At the SCAN level, cubic La-Ir compound LaIr2 [Fd-3m, no. 227] shows a lattice parameter a of 7.647 angstrom. In the lab, it shows a = 7.694 Å (single crystal, single-crystal X-ray diffraction).
According to r2SCAN, beta-Ti3Au has a lattice parameter a of 5.088 angstrom. In experiments on it, a = 5.097 Å (A15).
According to PBEsol, oldhamite (CaS) has a lattice parameter a of 5.633 angstrom. In the lab, CaS (Fm-3m) shows a = 5.69 Å (cubic).
At the MS2 level, NbIr [P4/mmm] shows a lattice parameter a of 2.844 angstrom and a c lattice constant of 3.857 angstrom. Experimentally, it has a = 2.848, c = 3.863 Å (diffraction).
At the PBEsol level, chalcopyrite LiInTe2 shows a lattice parameter a of 6.419 angstrom and a c lattice constant of 12.582 angstrom. Experimentally, it has a = 6.418, c = 12.498 Å (chalcopyrite).
According to optB86b-vdW, monoclinic barium tin sulfide BaSnS2 [P21/c, no. 14] has a lattice parameter a of 6.099 angstrom, a lattice parameter b of 12.125 angstrom, a c lattice constant of 6.246 angstrom and a β of 96.89 degrees. In the lab, BaSnS2 (P21/c) shows a = 6.092, b = 12.162, c = 6.246 Å (monoclinic, P21/c setting, powder XRD, on the paper's own axes).
At the r²SCAN+rVV10 level, hexagonal Eu9MgB20O41S2 [P63/m, no. 176] shows a lattice parameter a of 8.241 angstrom and a c lattice constant of 24.933 angstrom.
At the vdW-DF2 level, W18O49 [P2/m] shows a lattice parameter a of 14.357 angstrom, a lattice parameter b of 3.863 angstrom, a c lattice constant of 18.120 angstrom and a β of 110.61 degrees. Experimentally, it has a = 18.318, b = 3.783, c = 14.028 Å (diffraction structure refinement, on the paper's own axes).
At the BLYP level, monoclinic Li2CO3 shows a lattice parameter a of 8.385 angstrom, a lattice parameter b of 5.021 angstrom, a c lattice constant of 6.431 angstrom and a β of 114.16 degrees. Measurements on Li2CO3 (C2/c) find a = 8.361, b = 4.977, c = 6.196 Å (298 K, neutron powder diffraction, on the paper's own axes).
According to rVV10, orthorhombic HgSO4 [Pmn21, no. 31] has a lattice parameter a of 6.714 angstrom, a lattice parameter b of 4.833 angstrom and a c lattice constant of 4.898 angstrom. As measured, it has a = 6.572, b = 4.778, c = 4.812 Å (diffraction, on the paper's own axes).
At the vdW-DF3-opt2 level, orthorhombic strontium tin selenide Sr2SnSe5 [P21212, no. 18] shows a lattice parameter a of 12.121 angstrom, a lattice parameter b of 16.486 angstrom and a c lattice constant of 8.564 angstrom. In experiments on Sr2SnSe5 (P21212), a = 12.057, b = 16.583, c = 8.639 Å (293 K, diffraction, on the paper's own axes).
At the HSEsol level, Li2ZnSnSe4 [Pc] shows a lattice parameter a of 6.667 angstrom, a lattice parameter b of 7.005 angstrom, a c lattice constant of 10.642 angstrom and a β of 128.73 degrees. Measurements on it find a = 6.685, b = 7.03 Å (single crystal, 296 K, single-crystal X-ray diffraction, on the paper's own axes).
According to r²SCAN+D3, monoclinic Zn2MoO4(TeO3) [P21, no. 4] (remark: D3 may have made this false) has a lattice parameter a of 5.152 angstrom, a lattice parameter b of 8.296 angstrom, a c lattice constant of 7.212 angstrom and a β of 98.99 degrees.
At the BEEF-vdW level, tetragonal CsAuI3 perovskite [I4/mmm, no. 139] shows a lattice parameter a of 8.609 angstrom and a c lattice constant of 12.596 angstrom. As measured, CsAuI3 (I4/mmm) has a = 8.284, c = 12.092 Å (297 K, diffraction).
According to r²SCAN+D4, fluorite CeO2 has a lattice parameter a of 5.426 angstrom. In the lab, it shows a = 5.41 Å (fluorite, X-ray diffraction).
At the r²SCAN+rVV10 level, tetragonal zircon BiVO4 [I41/amd] shows a lattice parameter a of 7.271 angstrom and a c lattice constant of 6.434 angstrom. When it is measured, a = 7.3, c = 6.457 Å (zircon).
According to HSE06, matlockite-type BaClF [P4/nmm] has a lattice parameter a of 4.411 angstrom and a c lattice constant of 7.272 angstrom. Experiment gives BaClF (P4/nmm) a = 4.394 Å (PbFCl type).
According to r²SCANh, 2H-MoSe2 has a lattice parameter a of 3.305 angstrom and a c lattice constant of 13.652 angstrom. When it is measured, a = 3.29, c = 12.92 Å (powder XRD).
At the HSE06+D3 level, MoPt2-type VPt2 shows a lattice parameter a of 2.694 angstrom, a lattice parameter b of 3.780 angstrom and a c lattice constant of 8.199 angstrom. Experiment gives it a = 2.724, b = 8.302 Å (X-ray powder diffraction, on the paper's own axes).
At the MS2 level, bcc Nb shows a lattice parameter a of 3.290 angstrom. Experimentally, Nb (Im-3m) has a = 3.3 Å (body-centred cubic, 300 K, X-ray diffraction).
According to HSEsol, hexagonal Bi3(TeO6)(BO3) [P63, no. 173] has a lattice parameter a of 8.720 angstrom and a c lattice constant of 5.826 angstrom. In experiments on it, a = 8.751, c = 5.898 Å (293 K, diffraction).
According to rev-vdW-DF2, orthorhombic CaGeO3 perovskite has a lattice parameter a of 5.330 angstrom, a lattice parameter b of 7.489 angstrom and a c lattice constant of 5.286 angstrom. In the lab, it shows a = 5.27 Å (single crystal, 295 K, single-crystal XRD, on the paper's own axes).
According to r2SCAN, tetragonal thorium silicide Th3Si2 [P4/mbm, no. 127] has a lattice parameter a of 7.856 angstrom and a c lattice constant of 4.167 angstrom. When it is measured, a = 7.835, c = 4.154 Å (diffraction).
According to LAK, marcasite CrSb2 has a lattice parameter a of 6.238 angstrom, a lattice parameter b of 7.143 angstrom and a c lattice constant of 3.383 angstrom. In experiments on it, a = 6.025, b = 6.871 Å (marcasite, X-ray diffraction, on the paper's own axes).